First-principles data

According to r2SCAN meta-GGA, Al3CuCoPdHf3 in P-6 has an average DOS within approximately ±0.2 eV of the Fermi level of 0.340 states/eV per atom.
According to r2SCAN meta-GGA, Pd2AlPb3 in Fmm2 (on the lattice of Pd2InPb3) has an average DOS within approximately ±0.2 eV of the Fermi level of 0.406 states/eV per atom.
According to r2SCAN meta-GGA, BiLa3Se2 in P-3m1 (at 0.5 GPa) has an average DOS within approximately ±0.2 eV of the Fermi level of 0.477 states/eV per atom.
According to LAK, Pt2Al3 in P-3m1 (+2.25% shear strain between [0001] and [1-100]) has an average DOS within approximately ±0.2 eV of the Fermi level of 0.162 states/eV per atom.
At the DFT-LDA level, TiTa2Cu in P4mm shows an average DOS within approximately ±0.2 eV of the Fermi level of 0.987 states/eV per atom and a ⟨v_F⟩ of 3.522 10⁵ m/s.
According to r2SCAN meta-GGA, AlRu5W2 in Amm2 has an average DOS within approximately ±0.2 eV of the Fermi level of 0.750 states/eV per atom, a G_VRH of 99.16 GPa, a Hill Young's modulus E_H of 267.9 GPa, a ν_H of 0.351, a longitudinal wave speed c_L in a polycrystal of 5.713 km s⁻¹ and a v_t (polycrystal) of 2.739 km s⁻¹.
At the r2SCAN+D3(BJ) level, GaN4 in C2/m shows an average DOS within approximately ±0.2 eV of the Fermi level of 0.291 states/eV per atom.
At the DFT-LDA level, BiRu2O6 in P-31m (+3% biaxial strain in the (0001) plane, other dimensions held) (remark: doubtful: the average over energy may be far from the value at the Fermi level itself, and can even change the other way) shows an average DOS within approximately ±0.2 eV of the Fermi level of 0.778 states/eV per atom.
At the HSE06 hybrid DFT level, ZrTiPd2Cu2Al2 in P-4m2 (+1.5% uniaxial strain along [001]) shows an average DOS within approximately ±0.2 eV of the Fermi level of 0.292 states/eV per atom.
According to r2SCAN meta-GGA, Bi2MgEu in I4/mmm (remark: doubtful: the average over energy may be far from the value at the Fermi level itself, and can even change the other way) has an average DOS within approximately ±0.2 eV of the Fermi level of 1.863 states/eV per atom and a spin polarisation near the Fermi level of 95.10 %.
At the r2SCAN meta-GGA level, diindium selenide (In2Se) in Fmm2 (on the lattice of In2Te) shows an average DOS within approximately ±0.2 eV of the Fermi level of 0.134 states/eV per atom.
In the lab, unstrained CoPd (alloy, Fm-3m) shows an ordered moment of 2 μB (for Co, neutron diffuse scattering). At the DFT (PBEsol) level, CoPd in Pmma (-1.5% biaxial strain in the (001) plane) shows an average DOS within approximately ±0.2 eV of the Fermi level of 1.044 states/eV per atom, a ⟨v_F⟩ of 2.815 10⁵ m/s, a spin polarisation near the Fermi level of -74.90 %, a maximum local spin moment of 1.883 μ_B, a m_L (most magnetic element) of 0.085 μ_B and a strain energy per atom of 6.615 meV/atom.